Calculated properties

Formula; Symmetry; Case; Method; Remark; Result; measured
trigonal Cd3SiS2F6; P-3m1, no. 164; at the lattice parameters of Hg3SiS2F6; MS0; -; theoretical min. direct gap 3.834 eV; -
orthorhombic CaGa2Se2Te2; Cccm, no. 66; +3.6% isotropic strain within the (001) plane; r2SCAN+rVV10; -; theoretical min. direct gap 1.323 eV; -
monoclinic BiSb3S2Se2Te2; Pm, no. 6; uniaxial strain ∥ [100]: -2.4%; GLLB-SC; -; theoretical min. direct gap 0.711 eV; -
SrSn5Te6; C2/m; -; r2SCANh; -; theoretical min. direct gap 0.903 eV; -
Hf2ZrNi4As4; I-42m; -; HSE06; -; "theoretical min. direct gap 1.163 eV; hole effective mass (harmonic mean over directions) 0.333 mₑ"; -
cubic BaSi2; P4332, no. 212; -; HSE03; -; theoretical min. direct gap 0.253 eV; BaSi2 (Pnma): smallest direct gap 1.39 eV (film, 500 nm, 295 K, direct absorption edge from photocurrent spectrum)
orthorhombic Cu4In4Se7S; Imm2, no. 44; -; HSE06; -; theoretical min. direct gap 0.781 eV; -
tellurobismuthite (Bi2Te3); -; uniaxially strained by +2.4% along [0001], zero transverse strain; HSE06+D3; -; "theoretical min. direct gap 0.987 eV; hole effective mass (harmonic mean over directions) 0.283 mₑ; energy difference ΔE with respect to the unstrained lattice 1.670 meV per atom; uniaxial stress (tension positive) 0.499 GPa"; unstrained Bi2Te3 (R-3m): smallest direct gap 0.18 eV, hole mass 0.21 m_e (300 K)
cubic MgHg3S4; P-43m, no. 215; -; PBEsol; -; theoretical min. direct gap 0.367 eV; -
Li2TiF6; P42/mnm; -; WC; -; theoretical min. direct gap 4.598 eV; -
orthorhombic LaSc3S6; Imm2, no. 44; -; PBEsol; -; theoretical min. direct gap 0.921 eV; -
wurtzite-kesterite Ag2ZnSiS4; -; under 1.5 GPa pressure; r2SCANh; -; theoretical min. direct gap 3.085 eV; Ag2ZnSiS4 (Pc) at ambient pressure: optical gap 3.28 eV (at an unstated temperature, by diffuse reflectance spectroscopy)
tetragonal Cd2GeSe4; I-42m, no. 121; -; DD-r2SCANH; -; theoretical min. direct gap 2.636 eV; -
C12H16CdN2S8; C2/m; -; LDA; -; theoretical min. direct gap 1.260 eV; -
orthorhombic PbSnTeSe; Pmm2, no. 25; uniaxial strain ∥ [100]: -0.5%; HSE06; -; "theoretical min. direct gap 0.267 eV; energy difference ΔE with respect to the unstrained lattice 0.124 meV per atom; uniaxial stress (tension positive) -0.245 GPa"; -
orthorhombic PF3; Ama2, no. 40; -; DD-RSH-CAM; -; "theoretical min. direct gap 11.21 eV; median optical excitation energy 18.13 eV"; -
NaAuCl4; P21/c; -; HSE06@PBE; -; theoretical min. direct gap 2.773 eV; -
Zn3P2O8; P-1; -; B3PW91; -; theoretical min. direct gap 5.720 eV; -
Pb3MgS4; P4/mmm; +3% biaxial strain in the (001) plane, other dimensions held; optB86b-vdW; -; theoretical min. direct gap 0.537 eV; -
orthorhombic C2H3P; Cmc21, no. 36; under 1.5 GPa pressure; DD-r2SCANH; -; theoretical min. direct gap 5.463 eV; -
Ga4AlAs3Sb2; Imm2; at 0.5 GPa; HLE16; -; theoretical min. direct gap 0.421 eV; -
monoclinic C34H28N4; C2/m, no. 12; under 3 GPa pressure; HSE06+D3(BJ); -; theoretical min. direct gap 1.667 eV; -
monoclinic Sc4SSe5; C2/m, no. 12; -; HSE06; doubtful; theoretical min. direct gap 0.615 eV; -
BeTe; F-43m; +2.4% uniaxial strain along [110]; M08-SO; -; theoretical min. direct gap 6.167 eV; unstrained BeTe (F-43m): smallest direct gap 4.1 eV (298 K)
orthorhombic Na2Pd3O4; Immm, no. 71; -; HSE06; -; theoretical min. direct gap 2.014 eV; -
ilmenite-type LiNbO3; R-3; +2.25% uniaxial strain along [1-100]; RS-DDH; -; theoretical min. direct gap 6.092 eV; unstrained LiNbO3 (R3c): smallest direct gap 4.0 eV (single crystal, 298 K, direct transition)
monoclinic Ag2LaSbTe3S; Pm, no. 6; at the lattice parameters of Na2LaSbTe3S; GW (G0W0@r2SCAN); -; theoretical min. direct gap 1.449 eV; -
monoclinic CS2; C2/c, no. 15; -; r2SCAN+D3(BJ); -; theoretical min. direct gap 3.029 eV; -
trigonal Cs2La2TeSe3; P3m1, no. 156; +3% isotropic strain within the (11-20) plane; evGW0@r2SCAN; -; theoretical min. direct gap 3.340 eV; -
triclinic PSnF7; P-1, no. 2; -; LDA; -; theoretical min. direct gap 4.847 eV; -
tetragonal Ag2BaNb2O7; I4/mmm, no. 139; -; TPSS; -; theoretical min. direct gap 1.488 eV; -
triclinic Sn2Te3; P1, no. 1; +1% biaxial strain in (001), no Poisson relaxation; HSE06; -; "theoretical min. direct gap 1.036 eV; energy difference ΔE with respect to the unstrained lattice 0.718 meV per atom; direction-averaged in-plane stress σip (positive for tension) 0.296 GPa"; -